First-principles data

When BeRh₂Ti (Fm3̄m, cubic) is calculated with r2SCAN, the compression modulus is 222 GPa. When the (112) surface of K2CuCl5 (Pnma) is calculated with r²SCAN+rVV10 (remark: may be polar), the surface energy per unit area is 0.28 J/m^2. We ran HSE06 on β-SiB₃ and found that its theoretical electronic band gap is 2.18 eV. In the lab, it shows a band gap of 2.0 eV (diffuse reflectance). We ran r2SCAN on the (010) surface of Ti10O13 (C2/m) and found that its DFT-r2SCAN adsorption energy of atomic hydrogen is -0.23 eV. We ran r²SCAN with the RPA's correction on the neutral V_{O} defect in argutite (GeO₂) and found that its oxygen vacancy energy E_vac with the random-phase approximation (RPA) correction is 5.26 eV. When a (301)-oriented surface of Ga₃Zr₅ (I4/mcm, tetragonal) is calculated with r2SCAN, the surface energy per unit area is 1.87 J/m^2. When VNaTeO₆ (P3̄1c, trigonal) is calculated with r2SCAN, the shear modulus of elasticity is 30 GPa and the E is 78 GPa. We ran r2SCAN on Pd₂Ni₃ (R3̄m, rhombohedral) and found that its average volume per atom is 12.6 A^3/atom. We ran r2SCAN on Ga₅AuCa₂ (Cmcm, orthorhombic) and found that its volumetric mass density is 6.40 g/cm^3, its ΔE vs. competing phases is 29 meV per atom, its atomization energy per atom is 3.27 eV/atom and its total DOS at the Fermi energy is 0.32 per eV per atom. When Bi₃Y₅ (Pnma, orthorhombic) is calculated with r2SCAN, the elongation of the Wulff polyhedron is 1.03, the flatness of the minimum-surface-energy crystal shape is 1, the surface area fraction of the dominant form on the equilibrium crystal shape is 34 %, the weighted surface energy of the Wulff shape is 0.84 J/m^2, the energy of formation for a particle 5 nanometres in size is -0.672 eV/atom and the Wulff crystal sphericity is 0.96. We ran r2SCAN on Ba2YFeO5 (P21/c) and found that its compression modulus is 79 GPa. When a (001)-oriented surface of Ga₃Ho₄Ge (Pmm2, orthorhombic) is calculated with RPBE, the ΔE_N (RPBE) is -0.88 eV. We ran HSE06 on GaMg₂PN₄ (Pmn2₁, orthorhombic) and found that its theoretical electronic band gap is 4.05 eV. We ran r2SCAN on the (013) surface of ZrNb2Tc (Immm) and found that its WF is 3.67 eV. When the (0001) surface of Ca2Mg2Zn15 (R-3m) is calculated with r2SCAN (remark: on the CaZn6 side of (0001), next to Ca, Mg and Zn), the dissociative chemisorption energy of N₂ with fragments on neighbouring sites at the r²SCAN level is -0.53 eV. When the Naᵢ defect in ZnMg₂O₃ (P3̄m1, trigonal) is calculated with r²SCAN, against HSE06's band edges, the donor ionization energy ΔED from the conduction band edge is 1.16 eV and the min(ET − EV, EC − ET) for the deepest defect level is 1.16 eV. We ran r2SCAN on Ba8IrO2 (C2/m) and found that its average volume per atom is 50.0 A^3/atom. When Pb₂SiSe₄ (P2₁/c, monoclinic) is calculated with HSE06, the theoretical lowest direct bandgap is 2.21 eV. When a (0001)-oriented surface of NaSiP (P6₃mc, hexagonal) is calculated with r²SCAN+rVV10, the surface energy per unit area is 0.70 J/m^2. We ran r2SCAN on Fe2Ni5Ga (Cmmm) and found that its root mean square Fermi velocity is 4.02 10⁵ m/s, its ωp (E ∥ a) is 5.05 eV, its b-axis plasma energy ħω_p is 5.15 eV and its unscreened plasma frequency along c is 5.09 eV. When stannite SnZnCu₂S₄ (face: (0 0 1)) is calculated with r²SCAN+rVV10, with faces that a learned potential relaxed and DFT didn't, the E_f (5 nm NP, from slabs relaxed by MLIP, not DFT) is -0.468 eV/atom. When SnGeTe₂ (Pm, monoclinic) is calculated with r2SCAN, the E_f is -0.13 eV/atom. We ran r²SCAN+rVV10 on the (11-20) surface of Y3Pd2Ag3 (P-62m) and found that its surface energy per unit area is 1.39 J/m^2. We ran r2SCAN on a (011)-oriented surface of CoZr₂Sc (Pnma, orthorhombic) (non-spin-polarized) and found that its WF is 3.36 eV. When Cd₂Ag₃F₇ (Cmc2₁, orthorhombic) is calculated with DD-r²SCANH with spin-orbit coupling, the theoretical electronic band gap is 4.09 eV. We ran r²SCAN with spin-orbit coupling on Ga₂SiTe (I4̄2d, tetragonal) and found that its valley splitting energy at the top of the valence band with the r2SCAN meta-GGA is 0.000 meV. We ran r2SCAN on Bi₂BaO₄ (C2/c, monoclinic) and found that its theoretical electronic band gap is 3.25 eV. We ran revTPSS on V₄C₃ (Cmmm, orthorhombic) and found that its average volume per atom is 9.8 A^3/atom. We ran r2SCAN on Cu₃₁Ba₁₆NaO₃₂ (C2/m, monoclinic) and found that its volumetric mass density is 5.90 g/cm^3, its ΔE vs. competing phases is 7 meV per atom and its atomization energy per atom is 4.57 eV/atom. When a (102̄)-oriented surface of MgBa₂Br₆ (P2₁/c, monoclinic) is calculated with r²SCAN+rVV10, the CO adsorption energy with the functional used in this calculation is -0.392 eV and the CO bond length after adsorption is 1.122 Å. When the Ni_{Al} defect in Al₃GaP₄ (P4̄3m, cubic) is calculated with the study of a defect (r²SCAN, against HSE06's band edges), the energy of formation of the defect with the Fermi energy at the gap centre, in the growth limit that favours it is 1.87 eV. We ran r2SCAN on a (001)-oriented surface of Rh₆VTi₅ (Immm, orthorhombic) and found that its surface energy per unit area is 2.28 J/m^2.